NbPd12Sn3 (P4/mmm) / r²SCAN / niobium electric field gradient (V_zz) 1.53 ×10²¹ V/m² / Nb-site field-gradient asymmetry parameter 0.00 / Nb quadrupolar coupling constant C_Q (absolute value) 11.9 MHz / highest Nb NQR frequency 1.98 MHz
Sc₃Te₂Se₂ (C2/m) / r²SCAN+rVV10 / Fermi-level density of states g(E_F) in the presence of SOC 0.41 per eV per atom
LaMgZnGe₂ (I4̄m2) / r²SCAN / average interband contribution to Im(ε) in the 800–2500 nm range 21
Tl2UCl5F (Cm) / HSE06 / computed bandgap energy 3.37 eV
high-temperature monoclinic bismuth orthophosphate / r²SCAN / bulk modulus B_0 62 GPa [experiment: BiPO4 (monazite-type monoclinic (phase II), P21/c): bulk modulus = 101 GPa (300 K, high-pressure powder XRD)]
BaLaN₄ (C2) / r²SCAN / N 2p PDOS per atom integrated over occupied states 3.5 / E_F-referenced center of mass of the occupied N 2p partial DOS -5.67 eV
Rb₂SrMnF₆ (Fm3̄m) / HSE06 / computed bandgap energy 4.64 eV
Ba₄SnF₁₀ (I4/m) / r²SCAN / convex hull distance ΔE_hull 53 meV/atom / energy of cohesion 5.14 eV atom⁻¹ / volumetric mass density 4.98 g cm⁻³ / formation enthalpy with spin-orbit coupling -3.790 eV atom⁻¹
CrRh5Pt2 (I4/mmm) / r²SCAN / E_f -0.12 eV atom⁻¹
La3MgO (Pmmm) / r²SCAN+rVV10 / Im ε_inter at ħω = 0.5 eV 61 / Im ε_inter at ħω = 0.75 eV 42 / Im ε_inter at ħω = 1 eV 37 / Im ε_inter at ħω = 1.25 eV 25 / Im ε_inter at ħω = 1.5 eV 21 / Im ε_inter at ħω = 2 eV 15
FeGeF₄ (Pmn2₁) / r²SCAN+U / E_f -2.26 eV atom⁻¹
Sr₂Pd₄GeSb₃ (P4̄m2) / r²SCAN / Im ε_inter at ħω = 0.5 eV 63 / Im ε_inter at ħω = 0.75 eV 39 / Im ε_inter at ħω = 1 eV 26 / Im ε_inter at ħω = 1.25 eV 21 / Im ε_inter at ħω = 1.5 eV 14 / Im ε_inter at ħω = 2 eV 7.8
SrMoON2 (P1) / r²SCAN / E_f -1.48 eV atom⁻¹
V₃SbO₉ (Cc) / r²SCAN shifted to the HSE06 gap / n(0) 2.08 / optical permittivity ε_opt 4.32 / 589 nm refractive index 2.20 / long-wavelength Δn 0.091 / double refraction for 589 nm light 0.131 / Abbe no. 11
La₂BiO₅ (C2) / r²SCAN+SOC / spin-splitting energy ΔE (VB) 71 meV / conduction band spin-splitting energy 0.00 meV / spin-splitting parameter α of the conduction band 0.07 eV Å
Sc₄CoPd₂Ag (R3̄m) / r²SCAN / Sc 3d PDOS per atom integrated over occupied states 1.8 / E_F-referenced center of mass of the occupied Sc 3d partial DOS -2.03 eV / Co 3d PDOS per atom integrated over occupied states 7.8 / E_F-referenced center of mass of the occupied Co 3d partial DOS -2.02 eV / Pd 4d PDOS per atom integrated over occupied states 9.3 / E_F-referenced center of mass of the occupied Pd 4d partial DOS -3.68 eV
Ti2Fe2RuIrAl2 (P-4m2) / r²SCAN / iridium site moment 0.03 μB
ZnIn₂Ga (R3m) / r²SCAN / average partial charge on zinc by Bader partitioning -0.11 e / average partial charge on indium by Bader partitioning 0.17 e / average partial charge on gallium by Bader partitioning -0.22 e
Y₄Ge₂SeS (P2/m) / r²SCAN / Y 4d PDOS per atom integrated over occupied states 1.9 / Ge 4s PDOS per atom integrated over occupied states 1.4 / E_F-referenced center of mass of the occupied Ge 4s partial DOS -7.84 eV / Ge 4p PDOS per atom integrated over occupied states 3.3 / E_F-referenced center of mass of the occupied Ge 4p partial DOS -1.39 eV / Se 4p PDOS per atom integrated over occupied states 4.7
IrPd₄In₅ (P4/mmm) / r²SCAN / Im ε_inter at ħω = 3 eV 9.5 / Im ε_inter at ħω = 5 eV 7.7
LiFeGe₂O₆ (C2/c) / HSE06 / computed direct gap E_g^dir 4.10 eV
Sn₂H₃CPO₃Cl₂ (P1̄) / r²SCAN+rVV10 / elastic constant C11 46.9 GPa / elastic constant C12 7.9 GPa / elastic constant C13 11.8 GPa / elastic constant C22 23.3 GPa / elastic constant C23 11.5 GPa / elastic constant C33 34.3 GPa
Zr₅Mn₄Rh (P4/mmm) / r²SCAN / ρλ along the worst axis 173 ×10⁻¹⁶ Ω m²
NbPdP₂ (Pnma) / r²SCAN / optical dielectric constant (real part, 633 nm) 3.1 / ε_2 at 633 nm 20
Pd₈Cu₂Sn (C2/m) / r²SCAN / average partial charge on palladium by Bader partitioning -0.18 e / average partial charge on copper by Bader partitioning 0.26 e / average partial charge on tin by Bader partitioning 0.93 e
AuTc(PO₄)₂ (P1̄) / r²SCAN / effective density of states in the valence band at 300 K 3.1e+19 cm^-3 / E(VB) − E(VB−1) in the spin channel of the valence-band maximum 0.45 eV / separation of the valence-band edges of the two spin channels 0.21 eV
Mg₂MnNi₃ (P6₃/mmc) / r²SCAN / mean atomic volume 13.5 Å^3/atom
beta-disodium diuranate / HSE06 / computed direct gap E_g^dir 3.70 eV / bandgap calculated with spin–orbit coupling (SOC) 3.10 eV / computed minimum direct band gap with spin-orbit coupling 3.23 eV
HfNbTe₄ (C2/m) / r²SCAN+rVV10 / ρλ along the worst axis 85.0 ×10⁻¹⁶ Ω m² / spin polarization of the current 2 %
CaYPt₂ (P4/mmm) / r²SCAN / unscreened Drude plasma energy 6.12 eV / first (lowest) plasmon energy 10.79 eV / Q_LSP (−ε′/ε″) at 633 nm 0.82 / opaque-surface solar absorptance α_sol 36 % / VLT (10 nm film) 38 % / hyperbolic bandwidth 0.00 eV
LaCeO₂Se (P3m1) / r²SCAN / La 5d PDOS per atom integrated over occupied states 1.3 / centre of gravity of the occupied La 5d states with respect to the top of the valence band -4.58 eV / La 4f PDOS per atom integrated over occupied states 0.2 / centre of gravity of the occupied La 4f states with respect to the top of the valence band -3.78 eV / Ce 5d PDOS per atom integrated over occupied states 1.3 / centre of gravity of the occupied Ce 5d states with respect to the top of the valence band -4.55 eV
Rb₂KCdCl₅ (Immm) / r²SCAN+rVV10 / E_f -1.98 eV atom⁻¹